Calculations on Li2ThP2 [P-3m1] with HSE06 yield a theoretical smallest direct gap of 1.95 eV and a theoretical fundamental gap including spin–orbit effects of 1.64 eV.

With HSE06, we obtain for Al₂WO₆ [P4₂/mnm] a theoretical smallest direct gap of 3.14 eV and a density of 6.43 g/cm3.

Calculations on Rb4ZnP2 [R-3m] with HSE06 yield a theoretical smallest direct gap of 1.52 eV, a theoretical fundamental gap including spin–orbit effects of 1.36 eV, a density of 2.86 g/cm3 and a decomposition energy ΔEd (compound minus competing phases) of -69 meV atom⁻¹.

Calculations on GeSiTe₃ [P3̄] with HSE06 yield a theoretical smallest direct gap of 1.64 eV.

With r2SCANh, we obtain for nickel orthotellurate (Ni₃TeO₆) [R3] a theoretical smallest direct gap of 3.15 eV, a density of 6.45 g/cm3 and a decomposition energy ΔEd (compound minus competing phases) of -38 meV atom⁻¹. Experiment gives it an optical gap of 2.6 eV (roughly, the onset of strong interband transitions, at 4.2 and 300 K, from optical transmittance, on a single crystal).

With r2SCAN, we obtain for CdIn₂GeN₄ [Pc] a theoretical smallest direct gap of 0.42 eV.

Calculations on MnAlSi [I4mm] with r2SCAN+rVV10 yield a theoretical smallest direct gap of 1.13 eV.

Calculations on Ge3Ir2Te3 [R-3] with HSE06 yield a theoretical smallest direct gap of 0.89 eV.

Calculations on indium monosulfide (InS) [Pnnm] with HSE06 yield a theoretical smallest direct gap of 2.55 eV. Experimentally, it has a smallest direct gap of 2.58 eV (orthorhombic, single crystal, 10 K, optical absorption).

With HSE06, we obtain for CuGa₃As₂Te₂ [P4̄m2] a theoretical smallest direct gap of 0.93 eV and a theoretical fundamental gap including spin–orbit effects of 0.76 eV.

With HSEsol, we obtain for KLiSn₂Te₃ [P6₃mc] a theoretical smallest direct gap of 1.42 eV, a theoretical fundamental gap including spin–orbit effects of 1.08 eV, a density of 5.07 g/cm3 and a decomposition energy ΔEd (compound minus competing phases) of 38 meV atom⁻¹.

Calculations on MgTeO4 [I-4] (no spin) with r2SCAN yield a theoretical smallest direct gap of 3.77 eV.

With r2SCAN, we obtain for Cs₈Mg₃Zn₉Te₁₆ [P2] a theoretical smallest direct gap of 2.37 eV.

With r2SCAN+rVV10, we obtain for Ba3TiTe5 [Imm2] a theoretical smallest direct gap of 0.12 eV.

Calculations on AlSi₃C₃N [R3m] with HSE06 yield a theoretical smallest direct gap of 3.35 eV, a density of 3.24 g/cm3 and a decomposition energy ΔEd (compound minus competing phases) of 34 meV atom⁻¹.

Calculations on ordered Cs₀.₈₇₅Li₀.₁₂₅Pb [C2/c] with HSE06 yield a theoretical smallest direct gap of 0.75 eV and a theoretical fundamental gap including spin–orbit effects of 0.77 eV.

With HSE06, we obtain for GaHfNbO₆ [P2₁/c] a theoretical smallest direct gap of 5.28 eV, a density of 7.39 g/cm3 and a decomposition energy ΔEd (compound minus competing phases) of 38 meV atom⁻¹.

With HSE06, we obtain for antimony pentaselenide (Sb₂Se₅) [Cc] a theoretical smallest direct gap of 1.05 eV.

Calculations on Be₂GeO₄ [Pnma] with HSE06 yield a theoretical smallest direct gap of 6.01 eV.

Calculations on K₃CuO [Pm3̄m] with HSE06 yield a theoretical smallest direct gap of 1.56 eV.

With PBE0, we obtain for NaAlSi₈(CN₂)₆N₈ [P2] a theoretical smallest direct gap of 6.49 eV, a density of 2.14 g/cm3 and a decomposition energy ΔEd (compound minus competing phases) of 84 meV atom⁻¹.

Calculations on BaSrTh₂V₄O₁₂ [Pm] with r2SCAN yield a theoretical smallest direct gap of 0.57 eV.

Calculations on LaRu₃IrSb₁₂ [R3̄] with r2SCAN yield a theoretical smallest direct gap of 0.76 eV.

Calculations on ZnBe₂N₂ [P3̄m1] with HSE06 yield a theoretical smallest direct gap of 5.11 eV, a density of 4.85 g/cm3 and a decomposition energy ΔEd (compound minus competing phases) of 102 meV atom⁻¹.

Calculations on La2Ti4O11 [P63] with HSE06 yield a theoretical smallest direct gap of 4.37 eV and a theoretical fundamental gap including spin–orbit effects of 4.22 eV.

Calculations on K₇Ba₅Cu₇O₁₂ [P1̄] with r2SCAN+U yield a theoretical smallest direct gap of 2.23 eV.

With HSE06, we obtain for Sr2AgInAsPH2 [R3m] a theoretical smallest direct gap of 0.45 eV.

Calculations on Zn₂BeTe₂Se [Cmc2₁] with r2SCAN+rVV10 yield a theoretical smallest direct gap of 2.18 eV.

With PBE0, we obtain for TlEr₂W₂O₈(AsO₄) [C2/c] (remark: 4f levels left out) a theoretical smallest direct gap of 6.39 eV.

Calculations on calcium-ferrite-type CaGa₂O₄ [Pnma] with r2SCAN0 yield a theoretical smallest direct gap of 6.66 eV, a theoretical fundamental gap including spin–orbit effects of 6.56 eV, a density of 5.75 g/cm3 and a decomposition energy ΔEd (compound minus competing phases) of 11 meV atom⁻¹.

With HSE06, we obtain for germanium arsenide (GeAs) [R3m] a theoretical smallest direct gap of 0.91 eV. In experiments on GeAs (monoclinic layered, C2/m), the band gap is 0.8 eV (single crystal, 77 K, scanning tunnelling spectroscopy).

Calculations on Sr₇Sn₂Bi₂ [R3̄m] with HSE06 yield a theoretical smallest direct gap of 1.16 eV.